First-principles data

## Ga4AlAs2Bi3 in #44
DFT (LDA) results
formation energy: -0.11 eV/atom

## Sr3Si5 in #189
DFT-PBEsol results
ρ(300 K): 90.6 μΩ cm

## Mo4CoSi in #97
LAK results
N(E) within ~0.2 eV of EF: 0.925 states/eV per atom

## ordered PbS0.4Se0.6 in #166
TM results
remark: doubtful: it includes the strain energy of another functional's geometry
formation energy: -0.57 eV/atom

## 2H delafossite CuAlO2, (11-20) biaxial strain, ε = +2%
PET-OMat-S (machine-learned potential) results
mean atomic volume: 10.5 Å³/atom
experiment: unstrained CuAlO2 (P63/mmc): volume 9.99 Å³/atom (diffraction)

## VNbC2 in R-3m
DFT-r2SCAN results
basal-plane ρλ: 8.618 10⁻¹⁶ Ω m²
ρλ along the c-axis: 11.12 10⁻¹⁶ Ω m²

## RbNaS in P-6m2
MACE-MPA-0 (machine-learned potential) results
lowest zone-centre optic mode frequency (negative when imaginary): 36.06 cm-1

## LaNi2SbAs in #63
DFT-HSE06 results
calculated energy gap: 0.00 eV